| formula | space group | case | experiment | functional | remark | result |
|---|---|---|---|---|---|---|
| body-centered tetragonal In | - | under biaxial strain of +1% in the (110) plane | unstrained In (I4/mmm): plasma energy 10.9 eV (unrestricted Drude plus two-Lorentz fit) | GGA-PBE | - | DOS near EF (about ±0.2 eV) 0.433 states/eV per atom; average Fermi velocity 15.36 10⁵ m/s; ħω_p (directional average) 10.65 eV; direction-averaged resistivity scaling figure of merit (ρ0λ) 7.057 10⁻¹⁶ Ω m²; ⟨σ∥⟩ (tension positive) 0.502 GPa |
| TiRh3 | Pm-3m | - | - | r²SCAN | - | DOS near EF (about ±0.2 eV) 0.817 states/eV per atom; average Fermi velocity 4.423 10⁵ m/s; ħω_p (directional average) 6.166 eV; direction-averaged resistivity scaling figure of merit (ρ0λ) 7.194 10⁻¹⁶ Ω m² |
| theta-TaN | - | +0.75% [1-100] uniaxial strain | - | LDA (VWN) | - | DOS near EF (about ±0.2 eV) 0.038 states/eV per atom |
| Nb3Sb | Pm-3n | - | - | r²SCAN | doubtful | DOS near EF (about ±0.2 eV) 0.410 states/eV per atom |
| shandite-type Ni3Pb2Se2 | R-3m | - | - | LDA | - | DOS near EF (about ±0.2 eV) 0.611 states/eV per atom |
| AuCuIn | F-43m | - | - | PBE+SOC | - | DOS near EF (about ±0.2 eV) 0.392 states/eV per atom; average Fermi velocity 10.73 10⁵ m/s |
| antiperovskite Ti3InC | Pm-3m | - | - | WC | - | DOS near EF (about ±0.2 eV) 0.678 states/eV per atom |
| gamma-MoC | - | external pressure of 5 GPa | - | r²SCAN | - | DOS near EF (about ±0.2 eV) 0.183 states/eV per atom; average Fermi velocity 5.989 10⁵ m/s |
| W2IrPt | Pmm2 | - | - | RPBE | - | DOS near EF (about ±0.2 eV) 0.478 states/eV per atom; average Fermi velocity 5.478 10⁵ m/s |
| rock salt NbC | Fm-3m | external pressure of 5 GPa | - | r²SCAN | - | DOS near EF (about ±0.2 eV) 0.347 states/eV per atom; average Fermi velocity 8.536 10⁵ m/s; ħω_p (directional average) 7.753 eV; direction-averaged resistivity scaling figure of merit (ρ0λ) 7.082 10⁻¹⁶ Ω m² |
| NiAs-type TiS | - | - | - | GGA-PBEsol | - | DOS near EF (about ±0.2 eV) 0.564 states/eV per atom; average Fermi velocity 2.811 10⁵ m/s; isotropic shear modulus μ (Hill approximation) 104.5 GPa; Young's modulus (Voigt–Reuss–Hill average) 255.7 GPa; elastic stiffness coefficient c11 225.1 GPa; elastic stiffness coefficient c12 98.13 GPa |
| TiCu2In | Fm-3m | on the lattice of TiCu2Al | - | GGA-PBEsol | - | DOS near EF (about ±0.2 eV) 0.426 states/eV per atom; average Fermi velocity 4.898 10⁵ m/s; isotropic shear modulus μ (Hill approximation) 73.22 GPa; Young's modulus (Voigt–Reuss–Hill average) 197.1 GPa; elastic stiffness coefficient c11 254.6 GPa; elastic stiffness coefficient c12 192.8 GPa |
| TaWC | P3m1 | lattice parameters set to TaNbC values | - | GGA-PBEsol | - | DOS near EF (about ±0.2 eV) 0.355 states/eV per atom; average Fermi velocity 6.516 10⁵ m/s; ħω_p (directional average) 5.593 eV; in-plane Drude plasma frequency 5.421 eV; ħω_p,c 5.921 eV; direction-averaged resistivity scaling figure of merit (ρ0λ) 11.15 10⁻¹⁶ Ω m² |
| AlB2-type ScB2 | P6/mmm | - | - | GGA-PBEsol | - | DOS near EF (about ±0.2 eV) 0.306 states/eV per atom; average Fermi velocity 6.080 10⁵ m/s; ħω_p (directional average) 5.680 eV; in-plane Drude plasma frequency 5.811 eV; ħω_p,c 5.409 eV; direction-averaged resistivity scaling figure of merit (ρ0λ) 9.624 10⁻¹⁶ Ω m² |
| Ta2Re3 | R-3m | - | - | GGA-PBEsol | - | DOS near EF (about ±0.2 eV) 0.633 states/eV per atom; isotropic shear modulus μ (Hill approximation) 151.5 GPa; Young's modulus (Voigt–Reuss–Hill average) 391.6 GPa; elastic stiffness coefficient c11 523.7 GPa; elastic stiffness coefficient c12 232.5 GPa; elastic stiffness coefficient c13 200.1 GPa |
| B1 TiC | - | uniaxial strain ∥ [111]: -1.5%, transverse dimensions constant | - | r²SCAN | - | DOS near EF (about ±0.2 eV) 0.131 states/eV per atom; ħω_p (directional average) 3.832 eV; in-plane Drude plasma frequency 3.761 eV; ħω_p,c 3.969 eV; direction-averaged resistivity scaling figure of merit (ρ0λ) 23.20 10⁻¹⁶ Ω m²; bulk resistivity × MFP, basal plane 24.49 10⁻¹⁶ Ω m² |
| hcp Mg | - | - | - | r²SCAN | - | DOS near EF (about ±0.2 eV) 0.388 states/eV per atom |
| Nb3CN | R3m | - | - | r²SCAN+D3(BJ)-ATM | - | DOS near EF (about ±0.2 eV) 0.496 states/eV per atom; ħω_p (directional average) 5.477 eV; in-plane Drude plasma frequency 5.464 eV; ħω_p,c 5.502 eV; direction-averaged resistivity scaling figure of merit (ρ0λ) 8.796 10⁻¹⁶ Ω m²; bulk resistivity × MFP, basal plane 8.578 10⁻¹⁶ Ω m² |
| Cu3Au-type ScPt3 | - | - | - | GGA-PBE | - | DOS near EF (about ±0.2 eV) 0.673 states/eV per atom; average Fermi velocity 3.947 10⁵ m/s |
| Sc2C | P-3m1 | - | - | GGA-PBEsol | - | DOS near EF (about ±0.2 eV) 0.896 states/eV per atom; average Fermi velocity 2.116 10⁵ m/s; elastic stiffness coefficient c11 189.1 GPa; elastic stiffness coefficient c12 61.67 GPa; elastic stiffness coefficient c13 16.53 GPa; elastic stiffness coefficient c33 136.0 GPa |
| L12 ScPd3 | - | - | - | r²SCAN | - | DOS near EF (about ±0.2 eV) 0.562 states/eV per atom; average Fermi velocity 4.106 10⁵ m/s; ħω_p (directional average) 4.930 eV; direction-averaged resistivity scaling figure of merit (ρ0λ) 11.70 10⁻¹⁶ Ω m² |
| Pt | - | under biaxial strain of +1.2% in the (001) plane | unstrained Pt (Fm-3m): plasma energy 5.15 eV (Drude fit by eye to infrared optical constants), plasma energy 5.1 eV | LDA | - | DOS near EF (about ±0.2 eV) 1.744 states/eV per atom; average Fermi velocity 4.406 10⁵ m/s; ħω_p (directional average) 8.953 eV; in-plane Drude plasma frequency 8.941 eV; ħω_p,c 8.978 eV; direction-averaged resistivity scaling figure of merit (ρ0λ) 3.448 10⁻¹⁶ Ω m² |
| cubic Laves phase ZrW2 | - | - | - | GGA-PBE | - | DOS near EF (about ±0.2 eV) 0.462 states/eV per atom |
| LaAgPb2 | P4/nmm | - | - | r²SCAN | - | DOS near EF (about ±0.2 eV) 0.498 states/eV per atom |
| AlGaNAs | Pmm2 | - | - | PW91 | - | DOS near EF (about ±0.2 eV) 0.155 states/eV per atom; average Fermi velocity 4.557 10⁵ m/s |
| Ge | - | - | shear modulus 56.4 GPa (treated as isotropic solid), Young's modulus 131.6 GPa (isotropic aggregate from single-crystal data), C11 129.2 GPa (diamond, single crystal), C12 48 GPa (diamond), C44 67.1 GPa (diamond structure) | GGA-PBE | - | DOS near EF (about ±0.2 eV) 0.026 states/eV per atom; isotropic shear modulus μ (Hill approximation) 45.03 GPa; Young's modulus (Voigt–Reuss–Hill average) 107.9 GPa; elastic stiffness coefficient c11 104.3 GPa; elastic stiffness coefficient c12 37.19 GPa; elastic stiffness coefficient c44 54.86 GPa |
| AuIn2 | Fm-3m | - | - | r²SCAN | - | DOS near EF (about ±0.2 eV) 0.335 states/eV per atom; average Fermi velocity 11.89 10⁵ m/s; ħω_p (directional average) 7.567 eV; direction-averaged resistivity scaling figure of merit (ρ0λ) 11.08 10⁻¹⁶ Ω m² |
| hcp La | P6_3/mmc | - | - | LDA | - | DOS near EF (about ±0.2 eV) 1.875 states/eV per atom; average Fermi velocity 3.324 10⁵ m/s |
| LaPd2Ga2 | I4/mmm | - | - | r²SCAN | - | DOS near EF (about ±0.2 eV) 0.749 states/eV per atom |
| Ta2Mo2CN | I-4m2 | - | - | r²SCAN | - | DOS near EF (about ±0.2 eV) 0.431 states/eV per atom; isotropic shear modulus μ (Hill approximation) 155.2 GPa; Young's modulus (Voigt–Reuss–Hill average) 393.7 GPa; elastic stiffness coefficient c11 561.8 GPa; elastic stiffness coefficient c12 122.9 GPa; elastic stiffness coefficient c13 183.8 GPa |
| rock salt HfC | Fm-3m | +2% biaxial strain parallel to (001), zero out-of-plane strain | - | PBEsol+SOC | - | DOS near EF (about ±0.2 eV) 0.139 states/eV per atom; E(ε) − E(0) 18.55 meV atom⁻¹; ⟨σ∥⟩ (tension positive) 11.63 GPa |
| AgCuTi2 | P3m1 | lattice parameters set to AgCuAl2 values | - | r²SCAN | - | DOS near EF (about ±0.2 eV) 0.733 states/eV per atom; average Fermi velocity 2.054 10⁵ m/s; ħω_p (directional average) 2.035 eV; in-plane Drude plasma frequency 2.106 eV; ħω_p,c 1.887 eV; direction-averaged resistivity scaling figure of merit (ρ0λ) 27.47 10⁻¹⁶ Ω m² |